Calculations on tetragonal CaV4O9 (P4/n, #85) with r²SCAN+U+rVV10 yield a computed smallest direct gap of 2.29 eV. Calculations on hexagonal Sr3SbN (P6_3/mmc, #194) with hybrid DFT (HSE06) yield a computed smallest direct gap of 1.45 eV and a bandgap calculated with spin–orbit coupling (SOC) of 1.39 eV. Experiment gives Sr3SbN (Pm-3m) a band gap of 1.15 eV (powder, diffuse reflectance). Calculations on monoclinic Sr2MgTeO6 (C2/m, #12) with hybrid DFT (HSE06) yield a computed smallest direct gap of 4.58 eV. With hybrid DFT (HSE06), we obtain for KCl5 (Cm) a computed smallest direct gap of 3.63 eV.